Simulation summary

the lutetium tin oxide Lu2Sn2O7 in Fd-3m was studied in HSE06, where its mean atomic volume equals 12.4 Å^3/atom. Within r2SCAN+rVV10, the potassium barium lanthanum sulfide KBa2LaS4 in Cmmm is found to have a mean atomic volume of 30.8 Å^3/atom. Tl2PbSb2Te5 in R3m was studied in r2SCAN+rVV10, where its mean atomic volume equals 33.7 Å^3/atom. the cesium gadolinium telluride Cs5GdTe4 in Pmmn was studied in PBE, where its mean atomic volume equals 61.8 Å^3/atom. CdSO4 in Cmcm was studied in r²SCAN, where its mean atomic volume equals 13.2 Å^3/atom. When CdSO4 (Pmn21) is measured, the volume is 12.12 Å³/atom (diffraction). the chromium fluoride CrF4 in C2/c was studied in r2SCAN+rVV10, where its mean atomic volume equals 12.2 Å^3/atom. Sc4Pt6Ga7 in Im-3m was studied in r²SCAN, where its mean atomic volume equals 16.8 Å^3/atom. the cesium iron fluoride Cs2FeF6 in I4/mmm was studied in PBE, where its mean atomic volume equals 21.5 Å^3/atom. Within r2SCAN+U, the potassium cobalt fluoride KCoF5 in P4/m is found to have a mean atomic volume of 14.6 Å^3/atom. Within r2SCAN+U, the potassium titanium fluoride KTi2F7 in I4/mmm is found to have a mean atomic volume of 12.7 Å^3/atom. Within r²SCAN, Ag2FeSnSe4 in I-42m is found to have a mean atomic volume of 26.3 Å^3/atom. Within r2SCAN+D4, P3O5F3 in Cm is found to have a mean atomic volume of 15.5 Å^3/atom.